First-principles data

r2SCAN run on MnFeB2 (Amm2) finished: volume = 8.3 Å³/atom
r2SCAN run on RhPt8Ga6 (R-3) finished: volume = 15.7 Å³/atom
r2SCAN run on K3O(NO2) (I4cm) finished: volume = 19.0 Å³/atom; vs measured: volume = 19.74 Å³/atom (diffraction)
r2SCAN+rVV10 run on KTaSe3 (P63mc) finished: volume = 27.6 Å³/atom
r2SCAN run on Sc3Zr3MnSb2 (P-62m) finished: volume = 21.9 Å³/atom
r2SCAN run on AgGa (R-3m) finished: volume = 17.1 Å³/atom; vs measured: AgGa (Pm-3m): volume = 15.94 Å³/atom (diffraction)
r2SCAN run on Sc2CrAuC (P4/mmm) finished: volume = 16.1 Å³/atom
r2SCAN+rVV10 run on C10H12N2O2S (P-1) finished: volume = 9.8 Å³/atom